First-principles data

[DFT-HSE06] triclinic Cd3Hg3Se2Te4 [P1], neutral vacant Te site (next to 3 Cd and 1 Hg), 24-atom host supercell: calculated width of the largest electronic gap close to E_F = 0.919 eV, calculated energy gap between occupied and unoccupied states = 0.919 eV
[optB88-vdW] monoclinic WMo2S2Se4 [Cm], 2D sheet, 2-layer-thick film (remark: doubtful): CBM depth below vacuum = 4.06 eV
[DFT-r2SCAN] triclinic GaBAl10N12 [P1]: effective mass of electrons = 0.33 m0
[DFT-PBEsol] Cs2PtI6 [Fm-3m]: mean atomic volume = 40.0 Å³/atom; vs expt.: volume = 38.59 Å³/atom (diffraction)
[DFT-PBE] monoclinic Y6TaNbO14 [C2/m]: formation energy per atom = -3.41 eV/atom
[DFT-HSE06] orthorhombic Al6P5As [Pmm2], neutral H at an interstitial site, 24-atom host supercell (remark: doubtful): net spin magnetisation per cell = 0.000 Bohr magnetons, largest local spin magnetic moment μ_spin = 0.000 Bohr magnetons
[PBE+D3(BJ)] rhombohedral GaS [R-3m], 2D sheet, number of layers: 1: CBM depth below vacuum = 3.72 eV
[PBE+D3(BJ)] Fe2AsI [P4mm], sheet, 2 layers (remark: doubtful): vertical height h between the lowest and highest atoms = 9.822 Å, mean interlayer d-spacing = 6.147 Å
[HSE06+D3(BJ)] wurtzite MgO (11-20) surface, thickness t = 5.0 Å: valence band maximum below the vacuum level = 6.47 eV; vs expt.: MgO (Fm-3m): ionisation energy = 6.7 eV (MIES)
[DFT-PBEsol] Zr4AgCu [C2/m]: shortest interatomic distance = 2.852 Å
[DFT-PBEsol] orthorhombic Si2CGe [Pmm2], neutral vacant Si site (next to 2 C), supercell size: 32 atoms, reference: pure elements: defect formation enthalpy ΔH_f = 1.52 eV
[DFT-PBE] wurtzite InN [P63mc], (10-10) surface, 9.3 Å film: valence band maximum below the vacuum level = 5.14 eV
[HSE06@PBE] fergusonite YNbO4 (110) surface, thickness t = 9.5 Å: calculated E_g (direct) = 5.423 eV; vs expt.: bulk YNbO4 (C2/c): optical gap = 4.4 eV (luminescence excitation spectrum)
[DFT-PBE] monoclinic LuScTa2O8 [C2], neutral vacant Ta site (site 1 of 2), 24-atom host supercell: net spin magnetisation per cell = 5 Bohr magnetons, largest local spin magnetic moment μ_spin = 0.981 Bohr magnetons
[DFT-PBE] monoclinic InGaO3 (001) surface [C2/m], thickness t = 11.8 Å (remark: doubtful: it includes the strain energy of another functional's geometry): γ_surf = 1.26 J/m2
[DFT (LDA)] orthorhombic TiTaGe2Si2 (110) surface [F222], thickness t = 6.3 Å: density of states N(E) averaged over approximately E_F ± 0.2 eV = 0.563 states/eV per atom
[DFT-PBE] Nb, thin (110)-oriented layer, thickness ≈ 12 Å, V substituted for the outermost Nb: calculated band gap E_g = 0.00 eV
[DFT-HSE06] sphalerite (ZnS), (110) slab, thickness t = 5.7 Å: calculated band gap E_g = 3.39 eV; vs expt.: bulk ZnS (β, zincblende, F-43m): band gap = 3.84 eV
[DFT (LDA)] monoclinic KNaTiO3 [C2/c], neutral vacant K site, supercell size: 36 atoms, reference: pure elements (remark: doubtful: it includes the strain energy of another functional's geometry): defect formation enthalpy ΔH_f = 4.46 eV
[PBE+D3] trigonal Sn3S4Te2 [P3m1]: density of states N(E) averaged over approximately E_F ± 0.4 eV = 0.326 states/eV per atom
[DFT-PBEsol] Li2TaNbO6 [R-3], (11-20) surface, 5.2 Å film (remark: doubtful: the cells may differ in a second way, such as a distortion that only some of them made, so their differences needn't come from the stated change): CBM depth below vacuum = 3.03 eV
[PBE+D3+U] monoclinic MgCdZn2O4 (010) surface [Cm], thickness t = 8.4 Å (remark: doubtful: it includes the strain energy of another functional's geometry): γ_surf = 1.15 J/m2
[rSCAN] Ti3C2Ge MAX phase, In-for-Ge substitution, 1 out of 8: density of states N(E) averaged over approximately E_F ± 0.4 eV = 0.294 states/eV per atom
[DFT-PBE] orthorhombic Cs4HFI2 [Cmmm]: shear modulus (VRH average) = 4.65 GPa, isotropic Young's modulus in the Voigt–Reuss–Hill (VRH) scheme = 11.93 GPa, highest Γ-point phonon frequency of the simulation cell = 610.4 cm^-1
[DFT (LDA)] WSSe [P-3m1], sheet, 3 layers: hole eff. mass (directional harmonic avg.) = 0.763 m0
[DFT (LDA)] orthorhombic HfZrTi2O8 [Cmm2], Cl-for-O substitution (site 2 of 4), 1 out of 16: substitution energy = 3.81 eV
[HSE06@PBE] tetragonal BeZnO2 (110) surface [I-42d], thickness t = 4.6 Å: CBM depth below vacuum = 3.25 eV
[DFT-PBEsol] rhombohedral ZrTaSi2 [R-3m]: density of states N(E) averaged over approximately E_F ± 0.4 eV = 0.507 states/eV per atom
[PET-OMAD-S (machine-learned potential)] trigonal Pt4NiSi5 [P3m1], Au-for-Pt substitution (site 2 of 4), 1 out of 12: substitution energy = 1.12 eV
[DFT-r2SCAN] hexagonal Pd2Si, Al-for-Si substitution (site 2 of 2), 16.7% Al doping: density of states N(E) averaged over approximately E_F ± 0.4 eV = 0.283 states/eV per atom
[DFT (LDA)] InAl2GaO6 [R3]: mass per unit volume = 5.864 g/cm³, mean nearest-neighbour distance = 1.896 Å, length of lattice vector a = 4.981 Å, c-axis lattice parameter = 13.22 Å, average distance from Ga to its 6 nearest neighbors = 1.997 Å, average distance from Al to its 6 nearest neighbors = 1.920 Å
[r²SCAN+D3(BJ)] WHfS2Se2 [Pm]: formation energy per atom = -1.02 eV/atom